DFT results

rhombohedral Au₂NiIr₂ (space group R-3m, rhombohedral); optB88-vdW; density of states within about 0.2 eV of the Fermi level 1.048 states/eV per atom; spin polarisation near the Fermi level -9.14 %; largest spin moment on one atom 0.134 μB
cubic ordered PdAl₀.₇₅Ga₀.₂₅ (space group Im-3m, cubic); r2SCAN; formation energy -0.81 eV per atom
cubic RuSi₂ (space group Fm-3m, cubic); SCAN; density of states within about 0.2 eV of the Fermi level 0.708 states/eV per atom; mean Fermi velocity 5.856 10⁵ m/s
hexagonal Ni₂Ge (space group P6₃/mmc, hexagonal), (0001) biaxial strain, ε = +1%; HSE06 (remark: without LO-TO splitting); highest zone-center phonon frequency 282 cm⁻¹
triclinic TlHGeF₆ (space group P1, triclinic), in the unit cell of TlHSnF₆; TM; theoretical band gap 5.06 eV
trigonal Zn₂Cu₂MgSr (space group P-3m1, trigonal); r2SCAN; resistivity at 300 K 8.6 μΩ cm
orthorhombic AuPdCuMg (space group Pmmm, orthorhombic); PBEsol; formation energy -0.45 eV per atom
tetragonal ZrHf₃Ba₄O₁₂ (space group P4/mmm, tetragonal); r2SCAN (remark: without LO-TO splitting); highest zone-center phonon frequency 734 cm⁻¹
LaAu2AgAl2 (space group P-3m1); HISS; density of states within about 0.2 eV of the Fermi level 0.411 states/eV per atom
hexagonal TaTi₂B₆ (space group P6/mmm, hexagonal); HSE06; density of states within about 0.2 eV of the Fermi level 0.185 states/eV per atom
cubic Al₂Pd (space group Fm-3m, cubic); r2SCAN; elastic constant C44 43.07 GPa; Poisson's ratio (Hill average) 0.357; longitudinal speed of sound in a polycrystal 5.772 km/s; transverse speed of sound in a polycrystal 2.724 km/s; elastic Debye temperature 354.0 K
monoclinic CoTe₅ (space group P2/m, monoclinic), pressure: 3 GPa; PET-OMat-S (machine-learned potential); volume 27.1 Å³ per atom
ScZrRuCo (space group P4mm), -1.2% biaxial strain in the (100) plane; PBEsol; lowest optical phonon at the zone centre (negative if imaginary) 120.1 cm⁻¹
tetragonal Ta₂Si (space group I4/mcm, tetragonal), (001) biaxial strain, ε = -3%; HSE06; lowest optical phonon at the zone centre (negative if imaginary) 65.25 cm⁻¹
YPd2Al (space group P63/mmc), at 12 GPa; LDA; density of states within about 0.2 eV of the Fermi level 0.530 states/eV per atom
tetragonal CuLaSc₂ (space group P4mm, tetragonal); PBEsol; formation energy -0.03 eV per atom
rhombohedral ZnMgSeTe (space group R3m, rhombohedral); PBEsol+D3 (remark: doubtful: it includes the strain energy of another functional's geometry); formation energy -0.76 eV per atom
wurtzite InAs, +1% [11-20] uniaxial strain; PBEsol; volume 28.2 Å³ per atom [lab value: unstrained InAs (F-43m): volume 27.79 Å³/atom (diffraction)]
CaCu5-type Pt₅Sr; HSE06; theoretical band gap 0.00 eV
tetragonal Zn₂CdMg₂S₅ (space group I-4m2, tetragonal); HSE06; theoretical band gap 3.39 eV
tetragonal Cu₂NbHfSi₄ (space group P4mm, tetragonal); r2SCAN; density 7.313 g/cm³; mean distance to the nearest neighbour 2.505 Å; lattice constant a 3.613 Å; lattice constant c 8.886 Å; mean distance from the Hf site to its 12 nearest neighbours 2.826 Å
cubic FeHfBa₂O₆ (space group Fm-3m, cubic); PBEsol; net magnetic moment 0.20 μB per atom
orthorhombic IrRuMo₃Nb₃ (space group Pmm2, orthorhombic); r2SCAN; volume 16.1 Å³ per atom
CV2 (space group P-3m1), -2.4% uniaxial strain along [11-20]; rVV10; density of states within about 0.2 eV of the Fermi level 0.500 states/eV per atom; energy relative to the unstrained cell 7.364 meV/atom; uniaxial stress, positive in tension -8.760 GPa